Computed values

Calculations on Re3Co3Pt2 (P-6m2) with PET-OMat-S (machine-learned potential) (remark: without LO-TO splitting) yield a highest zone-center phonon of 217 cm⁻¹.
Calculations on L12 Fe3Ga (-2.4% uniaxial strain along [001]) with PBE (remark: without LO-TO splitting) yield a highest zone-center phonon of 293 cm⁻¹.
With PET-MAD-S 1.6 (machine-learned potential), we obtain for La2BiSb3 (Aem2) (remark: without LO-TO splitting) a highest zone-center phonon of 139 cm⁻¹.
Calculations on NiAgCu2 (R-3m) with PET-OMat-S (machine-learned potential) (remark: without LO-TO splitting) yield a highest zone-center phonon of 264 cm⁻¹.
Calculations on CuAu-ordered CuInS2 (P-4m2) (+2% uniaxial strain along [100], other dimensions held) with PBE (remark: without LO-TO splitting) yield a highest zone-center phonon of 280 cm⁻¹. Measurements on unstrained CuInS2 (I-42d) find a highest zone-centre phonon of 328 cm⁻¹ (infrared spectroscopy).
With GFN1-xTB (tight binding), we obtain for GeSi3 (P2/m) (+0.8% biaxial strain in the (001) plane) (remark: without LO-TO splitting) a highest zone-center phonon of 437 cm⁻¹. Experimentally, Si0.75Ge0.25 (diamond-type random alloy, Fd-3m) has a highest zone-centre phonon of 502 cm⁻¹ (film, 300 K, Raman scattering).
With SevenNet-l3i5 (machine-learned potential), we obtain for ZrNbN2 (P4/mmm) (remark: without LO-TO splitting) a highest zone-center phonon of 479 cm⁻¹.
With SevenNet-0+D3(BJ) (machine-learned potential), we obtain for rock-salt SrO (Fm-3m) (at 20 GPa) (remark: without LO-TO splitting) a highest zone-center phonon of 303 cm⁻¹. In experiments on SrO (Fm-3m) at ambient pressure, the highest zone-centre phonon is 224.2 cm⁻¹ (TO mode).
With MACE-MPA-0 (machine-learned potential), we obtain for BaLa2HfO6 (R32) (remark: without LO-TO splitting) a highest zone-center phonon of 666 cm⁻¹.
Calculations on In2GaSb2As (Imm2) with PBEsol (remark: without LO-TO splitting) yield a highest zone-center phonon of 220 cm⁻¹.
Calculations on Pb2HfSnO6 (P4/mmm) (at 5 GPa) with PBE (remark: without LO-TO splitting) yield a highest zone-center phonon of 766 cm⁻¹.
With SevenNet-0 (machine-learned potential), we obtain for NbOSe (Cmmm) (remark: without LO-TO splitting) a highest zone-center phonon of 466 cm⁻¹.
With MACE-MPA-0 (machine-learned potential), we obtain for B1 LaAs (+1.5% uniaxial strain along [110]) (remark: without LO-TO splitting) a highest zone-center phonon of 123 cm⁻¹.
Calculations on BaAl2 (Fd-3m) with PBEsol (remark: without LO-TO splitting) yield a highest zone-center phonon of 270 cm⁻¹.
Calculations on cubic ZrO2 (Fm-3m) (at 4 GPa) with PBEsol (remark: without LO-TO splitting) yield a highest zone-center phonon of 584 cm⁻¹. When ZrO2 (monoclinic, P21/c) at ambient pressure is measured, the highest zone-centre phonon is 753 cm⁻¹ (powder, Raman spectroscopy).
With PET-OMat-S (machine-learned potential), we obtain for FePtPdNi (Cmmm) (remark: without LO-TO splitting) a highest zone-center phonon of 220 cm⁻¹.